In the lab, AsGeSe (Pnna) shows a = 5.062, b = 10.117, c = 11.687 Å (diffraction, on the paper's own axes) and a density of 5.03 g/cm³ (X-ray density, X-ray diffraction). According to r2SCAN+D3(BJ), AsGeSe (space group Pnna) has a unit-cell parameter a of 5.082 Å, a cell parameter along the b axis of 10.18 Å, a lattice parameter c of 11.91 Å, a crystal density of 4.883 g/cm³, an average nearest-neighbor distance of 2.391 Å and a mean bond length at the Ge site for 4-fold coordination of 2.414 Å.
According to rev-vdW-DF2, AsHHgSi (space group P3m1) has a cell volume per atom of 23.4 A^3/atom.
At the BEEF-vdW level, NScSnZr (space group P6̄m2) shows an electronic density of states near the Fermi level (within about 0.2 eV) of 0.374 states/eV per atom.
According to r2SCAN meta-GGA, Au₂SSe₃SnZn (space group Cm) has a crystal density of 7.003 g/cm³, an average nearest-neighbor distance of 2.432 Å, a unit-cell parameter a of 8.019 Å, a cell parameter along the b axis of 8.153 Å, a lattice parameter c of 7.272 Å and an angle β between the conventional lattice vectors a and c of 122.3 °.
According to PBEsol+DMFT, Mg₂TiZr (space group P4mm) has a long-time d-shell moment in the paramagnet (maximum over sites) of 0.193 Bohr magnetons, a max. instantaneous d moment of 1.706 Bohr magnetons and a quasiparticle mass enhancement of 1.137.
According to MACE-MPA-0 (machine-learned potential), In₂LiPtTi₂ (space group P6̄m2) has a ΔEf of -0.35 eV atom⁻¹.
At the HSE06 hybrid DFT level, Sc2AuGa3 (space group P3m1) shows an electronic density of states near the Fermi level (within about 0.2 eV) of 0.179 states/eV per atom.
At the rev-vdW-DF2 level, InS₂Sc (space group P6₃/mmc) shows a calculated Eg of 0.45 eV.
At the HSE06 hybrid DFT level, BaCa₂Sn₂Sr (space group Pmn2₁) shows a maximum zone-centre phonon frequency ω_max of the modelled cell of 178.9 cm⁻¹ and a ΔH_mix relative to BaCaSn (Pnma) and SrCaSn (Pnma) of 3.127 meV per atom.
According to r2SCAN+D3(BJ), RbK2ScCl6 (space group R-3) (+1% uniaxial strain along [11-20]) (remark: without LO-TO splitting) has a highest phonon wavenumber at q = 0 (without LO–TO splitting) of 290 cm⁻¹.
At the DFT (PBEsol) level, Ni₅Pb (space group R32) shows a magnetic moment of 0.09 Bohr magnetons per atom.
At the DFT-LDA level, BeSb₂Si (space group I4̄2d) shows a Debye temperature (elastic) of 341.2 K.
According to DFT (PBEsol), Mo4Cu (space group I4/m) has an electron-phonon resistivity at 300 K of 39.1 μΩ·cm.
According to r2SCAN meta-GGA, InNb₂ (space group I4/mmm) has an electronic density of states near the Fermi level (within about 0.2 eV) of 0.730 states/eV per atom, an average electron speed at the Fermi level of 3.765 10⁵ m/s, an orientationally averaged unscreened plasma frequency of 4.078 eV, an unscreened plasma energy in the basal plane of 4.741 eV, a ⟨ρλ⟩ (orientational average) of 13.04 10⁻¹⁶ Ω m² and an ab-plane ρ × λ of 9.608 10⁻¹⁶ Ω m².
At the vdW-DF-cx level, Al₂GaZn₂ (space group I4/mmm) shows a calculated Eg of 0.00 eV.
According to DFT (PBEsol), La₂TeTi (space group R3̄m) (remark: not the ground state) has a cell volume per atom of 30.8 A^3/atom.
At the HSE06 hybrid DFT level, TaWRu3 (space group Cmcm) shows a calculated Eg of 0.00 eV.
At the SCAN level, Al₄Hg₃Sr₂Zn (space group Amm2) shows a calculated Eg of 0.00 eV.
According to DFT (PBEsol), MgO₆SeSn (space group P312) has a lowest zone-centre optic mode frequency (negative when imaginary) of 115.7 cm⁻¹, an average high-frequency dielectric constant of 3.947, a mean long-wavelength refractive index of 1.987 and a birefringence n∥ − n⊥ relative to the optic axis of -0.200.
According to SCAN+rVV10, GaIr₂Sc (space group Fm3̄m) has a cell volume per atom of 14.6 A^3/atom.
At the OFR2 level, CaMgSi2Ge (space group Pm) (remark: doubtful: it includes the strain energy of another functional's geometry) shows a ΔEf of -0.13 eV atom⁻¹.
According to DFT (PBEsol), Mg3ZnO4 (space group Cmmm) (+1% biaxial strain in the (001) plane) (remark: without LO-TO splitting) has a highest phonon wavenumber at q = 0 (without LO–TO splitting) of 546 cm⁻¹.
According to r2SCAN+D3(BJ), CdHfO₃ (space group R3̄) has a cell volume per atom of 13.0 A^3/atom.
Experimentally, unstrained O5Ta2 (phase not stated) has an electronic permittivity of 4.84 (from refractive index squared) and a refractive index of 2.24 (single crystal, at 514.5 nm). According to DFT (PBEsol), O₅Ta₂ (space group C2/m) (+1% biaxial strain in the (100) plane) has a lowest zone-centre optic mode frequency (negative when imaginary) of 102.7 cm⁻¹, an average high-frequency dielectric constant of 3.727 and a mean long-wavelength refractive index of 1.931.
At the EAM (force field) level, Pt₅Ta (space group Cmmm) (at 2 GPa) shows a cell volume per atom of 15.4 A^3/atom.
At the HSE06 hybrid DFT level, CoNbO₃ (space group R3̄) shows a cell volume per atom of 11.1 A^3/atom.
At the MACE-MPA-0 (machine-learned potential) level, Bi₂GeO₅ (space group Cmc2₁) shows a ΔEf of -1.60 eV atom⁻¹.
According to HSE06 hybrid DFT, IK₃O (space group P4/mmm) has a crystal density of 2.852 g/cm³, an average nearest-neighbor distance of 2.886 Å, a unit-cell parameter a of 5.331 Å and an avg. NN distance at the I site (12 neighbors) of 3.770 Å.
At the r2SCAN meta-GGA level, Al₄As₄GaInP₂ (space group Cm) (remark: doubtful) shows an electron effective mass m* of 0.33 m_0.
At the PET-OMat-S (machine-learned potential) level, chalcopyrite P₂SnZn (space group I4̄2d) (+3% uniaxial strain along [110], other dimensions held) shows a strain-induced change in total energy of 7.682 meV per atom and a uniaxial stress (tension positive) of 3.421 GPa.
At the PET-OMat-S (machine-learned potential) level, NiPdPtSi₃ (space group R3m) (remark: without LO-TO splitting) shows a highest phonon wavenumber at q = 0 (without LO–TO splitting) of 372 cm⁻¹.
According to r2SCAN meta-GGA, NaTlCaS2 (space group C2/m) has a calculated Eg of 2.31 eV.